Simulation summary

At the GGA-PBEsol level, Co<sub>7</sub>Ti in Fm-3m (-2.25% biaxial strain in the (001) plane, other dimensions held) shows a density of states within about 0.2 eV of the Fermi level of 1.276 states/eV per atom, a spin polarisation near the Fermi level of -33.15 %, a largest spin moment on one atom of 1.250 μB, a magnetocrystalline anisotropy (positive for an easy axis) of 0.017 meV/atom, a magnetocrystalline anisotropy per volume (positive for an easy axis) of 0.262 MJ/m³ and an orbital moment of the most magnetic element of 0.051 μB.
At the r2SCAN meta-GGA level, Mo<sub>15</sub>Ta in Pm-3m (+1% biaxial strain in the (001) plane) shows a calculated band gap of 0.00 eV.
At the vdW-DF-cx level, CoInSc<sub>3</sub> in P6<sub>3</sub>/mmc shows a density of states within about 0.2 eV of the Fermi level of 0.979 states/eV per atom.
According to GGA-PBEsol, GeLaRu<sub>2</sub>Si in I4mm (+2.25% biaxial strain in the (001) plane, other dimensions held) has a density of states within about 0.2 eV of the Fermi level of 0.456 states/eV per atom, an energy relative to the unstrained cell of 18.44 meV/atom and a mean in-plane stress, positive in tension of 7.326 GPa.
At the PET-OMAD-S (machine-learned potential) level, Al<sub>2</sub>C<sub>3</sub>Ta<sub>5</sub> in R-3m shows a volume of 13.5 Å³/atom.
According to r2SCAN meta-GGA, Au<sub>2</sub>CdGeS<sub>4</sub> in Pmn2<sub>1</sub> (+1.6% biaxial strain in the (100) plane) has a calculated band gap of 1.41 eV.
At the PET-OMAD-S (machine-learned potential) level, Ba<sub>3</sub>O<sub>9</sub>Y<sub>4</sub> in R3 (-1% biaxial strain in the (10-10) plane) (remark: doubtful) shows a volume of 16.5 Å³/atom.
According to PET-OMat-S (machine-learned potential), CaCu<sub>3</sub>Ge<sub>3</sub>O<sub>12</sub>Si in R-3 has a volume of 9.5 Å³/atom.
According to MACE-MPA-0+D3(BJ) (machine-learned potential), Cs4SnPb3Br12 in I4/m has a volume of 39.9 Å³/atom.
At the GGA-PBEsol level, Au<sub>3</sub>CoIn<sub>2</sub>Sn<sub>3</sub> in P3m1 (on the lattice of In2AgAu3Sn3) shows a calculated band gap of 0.00 eV.
At the r2SCAN+SOC level, C<sub>4</sub>H<sub>12</sub>I<sub>4</sub>N<sub>2</sub> in P-1 shows a volume of 15.2 Å³/atom. In the lab, it shows a volume of 14.74 Å³/atom (295 K, diffraction).
According to GGA-PBEsol, CdS<sub>2</sub>SeZn<sub>2</sub> in R3m has a bulk modulus of 66 GPa.
According to HSE06 hybrid DFT, BiLuO<sub>4</sub> in P2<sub>1</sub>/c (+0.5% uniaxial strain along [001]) has a calculated band gap of 2.37 eV.
At the B3PW91 level, C7H7NO3Te in P-1 shows a calculated smallest direct gap of 3.045 eV.
At the GGA-PBEsol level, Cd4Sn2STe5 in P3m1 shows a formation energy of -0.31 eV/atom.
According to EV93, MgSiO3 in P21/c (+1% biaxial strain in the (100) plane) has an electron effective mass of 0.45 m_e.
At the GGA-PBEsol level, Co<sub>2</sub>Pt<sub>5</sub>Zr in I4/mmm (spins alternating (110) planes) shows a density of states within about 0.4 eV of the Fermi level of 1.074 states/eV per atom, a largest spin moment on one atom of 1.832 μB and an energy relative to the ferromagnetic start of 108.4 meV per Co atom.
At the GGA-PBEsol level, Ba<sub>2</sub>O<sub>2</sub>Se<sub>2</sub>Zr in I4/mmm (remark: doubtful: two programs disagree under PBEsol) shows a lowest optical phonon at the zone centre (negative if imaginary) of -77.38 cm⁻¹.
At the GGA-PBEsol level, Sc2FeTl4Sn2 in I4/mmm (remark: without LO-TO splitting) shows a highest zone-center phonon of 202 cm-1.
According to PET-OMAD-S (machine-learned potential), Al<sub>4</sub>AsBi<sub>6</sub>In<sub>3</sub> in R3m has a shear modulus (Hill average) of 20.31 GPa, a Young's modulus (Hill average) of 52.49 GPa, an elastic constant C11 of 72.55 GPa, an elastic constant C12 of 28.96 GPa, an elastic constant C13 of 24.62 GPa and an elastic constant C33 of 78.14 GPa.
At the r2SCAN meta-GGA level, Br<sub>4</sub>CdNa<sub>2</sub> in Cmmm (-2.25% uniaxial strain along [001], other dimensions held) (remark: doubtful) shows a hole mass (harmonic mean over directions) of 1.666 m_e.
According to HSE06 hybrid DFT, Fe<sub>2</sub>InSe<sub>2</sub> in I4/mmm has a largest spin moment on one atom of 3.163 μB.
According to HSE06+D3, Xe in Fmmm has a density of 2.760 g/cm³, a mean distance to the nearest neighbour of 4.526 Å, a lattice constant a of 4.707 Å, a lattice constant b of 7.907 Å, a lattice constant c of 16.98 Å and a shortest distance from Xe to another atom of 4.526 Å. Measurements on Xe (solid, Fm-3m) find a density of 3.779 g/cm³ (0 K).
At the r2SCAN meta-GGA level, WTiCrC3 in P-6m2 (P-6m2 order with 0% unlike pairs) shows a magnetic moment of 0.03 μB/atom.
At the HISS level, Ca<sub>8</sub>Pd in Fm-3m (remark: doubtful) shows a density of states within about 0.2 eV of the Fermi level of 0.693 states/eV per atom, a Poisson's ratio (Hill average) of 0.266, a longitudinal speed of sound in a polycrystal of 4.116 km/s, a transverse speed of sound in a polycrystal of 2.325 km/s and an elastic Debye temperature of 222.8 K.
At the HSE06 hybrid DFT level, BaCuFSe in P4/nmm shows a formation energy of -2.25 eV/atom.
At the r2SCAN meta-GGA level, CrCuI<sub>6</sub>Rb<sub>2</sub> in P-3m1 shows a calculated band gap of 0.31 eV.
At the GGA-PBEsol level, InPbIO6 in P312 shows an elastic Debye temperature of 314.1 K.
At the r2SCAN meta-GGA level, FeIr<sub>9</sub>V<sub>2</sub> in P4/mmm (remark: not the ground state) shows a volume of 13.8 Å³/atom.
According to r2SCAN meta-GGA, HfSc<sub>2</sub>Zn<sub>6</sub>Zr<sub>3</sub> in I4mm (+2% biaxial strain in the (001) plane) has a volume of 18.5 Å³/atom.
According to HSE06 hybrid DFT, IrSi in Pmmn (remark: doubtful: it includes the strain energy of another functional's geometry) has a formation energy of -0.71 eV/atom. As measured, IrSi (Pnma) has a formation enthalpy of -129 kJ/mol.
According to r2SCAN+rVV10, C<sub>5</sub>FeS<sub>5</sub> in C2/c (remark: doubtful) has an electron effective mass of 2.96 m_e.